First-principles data

According to WC, delta-NNb has an avg. Fermi velocity v$_F$ of 8.984 10⁵ m/s.
At the rev-vdW-DF2 level, Al2B3N4As (space group Cm) (at 4.5 GPa) shows an a-axis lattice constant of 21.81 Å, a unit-cell parameter b of 2.910 Å, a lattice constant c of 3.421 Å, a calculated density of 3.325 g/cc, an average nearest-neighbor distance of 1.549 Å and an average distance from the As site to its 2 nearest neighbors of 1.907 Å.
According to PET-OMat-S (machine-learned potential), V2TaNbC4 (space group C2/m) has a lowest optical phonon frequency at Γ (imaginary shown as negative) of 118.8 cm-1.
According to rev-vdW-DF2, BiFeO3 (space group P4mm) (-1.6% biaxial strain in the (001) plane) has a magnetic moment of 0.0 μB per atom. In experiments on BiFeO3 (perovskite), the saturation moment per atom is 0.01 μB (in a saturating field, 5 K, weak ferromagnetism of canted antiferromagnet, epitaxial film, SQUID magnetometry).
At the r2SCAN level, wurtz-stannite CdLi$_2$S$_4$Sn shows a cell volume per atom of 23 A^3/atom. As measured, CdLi2S4Sn (Pmn21) has a volume of 22.48 Å³/atom (296 K, diffraction).
At the PBEsol level, CoFe$_2$Ni$_3$Pd$_2$ (space group C2/m) (+1.6% biaxial (010) strain at constant perpendicular cell length) shows a mean density of states in a window of roughly ±0.2 eV centred on E$_F$ of 0.762 states/eV per atom, a spin polarisation near the Fermi level of -63.36 %, a highest spin moment of any atom of 2.989 μB and an energy difference ΔE with respect to the unstrained lattice of 8.691 meV atom⁻¹.
According to PBE, B$_2$Cr$_3$Ni$_3$ (space group P2$_1$) has an E$_{form}$ of -0.2 eV atom⁻¹.
According to MACE-MPA-0 (machine-learned potential), a 2D form of S$_2$W has a lowest optical phonon frequency at Γ (imaginary shown as negative) of 262.2 cm-1.
At the SCAN level, ordered Pd$_2$Ge$_{0.5}$Si$_{0.5}$ (space group P$\bar{6}$m2) shows a mean density of states in a window of roughly ±0.2 eV centred on E$_F$ of 0.464 states/eV per atom.
At the PBE+D3 level, Ga4AlP5 (space group I-4) shows a cell volume per atom of 21 A^3/atom.
According to PBEsol, Zn2SeS (space group P3m1) (+1% uniaxial strain along [11-20]) (remark: without LO-TO splitting) has a highest optical phonon frequency at Γ of 329 cm-1.
According to HSE06@PBE, GaIn$_7$Se$_7$Te (space group P3m1) has a calculated lowest direct band-gap energy E$_{dir}$ of 0.634 eV.